| crystal | symmetry | system | functional | remark | result | expt. |
|---|---|---|---|---|---|---|
| ordered NaTa0.5Nb0.5O3 | No. 25 | external pressure of 3 GPa | r²SCAN | - | unit cell dimension a 3.915 Å; b-axis lattice constant 7.831 Å; lattice parameter c 3.971 Å; ρ_calc 5.671 g cm⁻³; nearest-neighbor distance averaged over all atoms 2.050 Å; minimum first-shell distance around O 1.851 Å | - |
| HfO2 | P42/nmc | - | r²SCAN | without LO-TO splitting | maximum zone-center phonon frequency (no LO-TO splitting) 676 cm⁻¹ | HfO2 (monoclinic, P21/c): highest zone-centre phonon 774 cm⁻¹ (highest Raman-active mode, Raman spectroscopy) |
| ordered Mg0.5Zn0.5SiO3 | No. 146 | -1.2% uniaxial deformation along [11-20] | rigid-ion Morse (force field) | - | elastic strain energy 0.899 meV/atom; tension-positive uniaxial stress -2.745 GPa | - |
| Cd5ZnO6 | No. 10 | - | r²SCAN | - | ρ_calc 7.934 g cm⁻³; nearest-neighbor distance averaged over all atoms 2.285 Å; unit cell dimension a 5.704 Å; b-axis lattice constant 3.289 Å; lattice parameter c 8.072 Å; conventional unit cell angle β 90.14 degrees | - |
| Ba2ZrTiO6 | Fm-3m | - | LDA | - | V/N 13 Å³ per atom | - |
| In2AlN3 | No. 119 | - | LDA | - | elastic stiffness constant C13 134.4 GPa; elastic stiffness constant C33 199.8 GPa; elastic stiffness constant C44 94.42 GPa; Poisson's ratio from the Hill-averaged bulk and shear moduli 0.316; empirically estimated Vickers hardness 9.949 GPa; longitudinal sound velocity v_l (polycrystalline) 6.301 km s⁻¹ | - |
| CaMnSn | No. 129 | - | WC+SOC | not the ground state | average DOS within approximately ±0.2 eV of the Fermi level 0.803 states/eV per atom; maximum site-projected spin moment 3.434 μ_B | - |
| RuNiAl2 | No. 99 | +1% uniaxial deformation along [001] | RPBE | - | average DOS within approximately ±0.4 eV of the Fermi level 0.484 states/eV per atom; elastic strain energy 1.001 meV/atom; tension-positive uniaxial stress 2.209 GPa | - |
| ordered BeI1.25Br0.75 | No. 1 | (001) in-plane biaxial strain of -1.5% | r2SCAN+D3(BJ) | - | V/N 31 Å³ per atom | - |
| NaLaSn2O6 | Fm-3m | at 10 GPa | LDA | doubtful | hole conductivity effective mass (directional harmonic mean) 1.111 m_0 | - |
| GaBNSb | No. 25 | lattice parameters set to AlBNSb values | rev-vdW-DF2 | - | average DOS within approximately ±0.2 eV of the Fermi level 0.270 states/eV per atom | - |
| ordered In2S1.5Te1.5 | No. 12 | external pressure of 3 GPa | r2SCAN+D3(BJ) | - | unit cell dimension a 18.78 Å; b-axis lattice constant 3.981 Å; lattice parameter c 6.835 Å; ρ_calc 6.122 g cm⁻³; nearest-neighbor distance averaged over all atoms 2.676 Å | - |
| Bi2S3 | - | two-dimensional crystal | PBE | - | ionization potential 6.5 eV | - |
| CoCu | C2/m | - | PBE | - | average DOS within approximately ±0.2 eV of the Fermi level 0.921 states/eV per atom; spin polarisation of the electronic states near the Fermi level -63.09 %; maximum site-projected spin moment 1.653 μ_B | - |
| zinc-blende CdS | No. 216 | - | LDA | - | compression modulus 64 GPa | CdS (P63mc): bulk modulus 59 GPa |
| ordered Mg0.5Cd0.5SnO3 | No. 146 | (0001) in-plane biaxial strain of -0.5% | PBEsol | - | strain component in the direction normal to (0001) 0.458 % | - |
| Sn3SeO6 | No. 2 | - | rev-vdW-DF2 | - | V/N 16 Å³ per atom | - |
| Sr2HfSnO6 | No. 225 | external pressure of 2 GPa | r²SCAN | - | hole conductivity effective mass (directional harmonic mean) 1.177 m_0 | - |
| WSSe | - | two-dimensional crystal, strained +3% along both in-plane axes | PBE0@PBE | - | calculated smallest valence-to-conduction band gap at the same k-point 2.555 eV | - |
| PtPdSe4 | No. 14 | - | PBEsol | - | minimum first-shell distance around Se 2.399 Å; longest Se bond length in the first coordination shell 2.443 Å | - |
| Mg6S3Se2Te | No. 156 | - | PET-MAD-S 1.6 (machine-learned potential) | - | compression modulus 49 GPa | - |
| YScInN3 | I4mm | - | PBEsol | - | V/N 13 Å³ per atom | - |
| BaSrZr2O6 | P4/mmm | +1.2% biaxial strain in the (001) plane | rigid-ion Morse (force field) | - | elastic strain energy 5.410 meV/atom; half-trace of the in-plane stress tensor (compression negative) 4.798 GPa | - |
| NaNb4O5F | No. 123 | (001) in-plane biaxial strain of -1% | WC | - | average DOS within approximately ±0.4 eV of the Fermi level 0.240 states/eV per atom | - |
| ZrWSe5 | No. 107 | external pressure of 3 GPa | LDA | doubtful | average DOS within approximately ±0.2 eV of the Fermi level 0.547 states/eV per atom | - |
| AlInMnNi | No. 123 | - | PBE | - | V/N 15 Å³ per atom | - |
| Re2MoO9 | P4/mmm | +1.5% biaxial strain in the (110) plane | LDA | - | average DOS within approximately ±0.4 eV of the Fermi level 0.171 states/eV per atom; elastic strain energy 7.724 meV/atom; half-trace of the in-plane stress tensor (compression negative) 6.415 GPa | - |
| W2MoSi6 | C2/m | +1.5% biaxial strain in the (001) plane | PBEsol | - | longest Mo bond length in the first coordination shell 2.656 Å; strain component in the direction normal to (001) -0.688 % | - |
| GaAlB2N4 | P3m1 | - | revPBE+D3(BJ) | - | V/N 10 Å³ per atom | - |
| fluorite-type SiO2 | Fm-3m | - | PBE+D3 | - | V/N 8 Å³ per atom | SiO2 (P3121): volume 12.58 Å³/atom (diffraction) |
| V7Ir3Pt18 | No. 164 | - | PBE | - | V/N 15 Å³ per atom | - |
| Cr3Si-type Nb3Pt | - | external pressure of 6 GPa | LAK | - | average DOS within approximately ±0.2 eV of the Fermi level 1.192 states/eV per atom | - |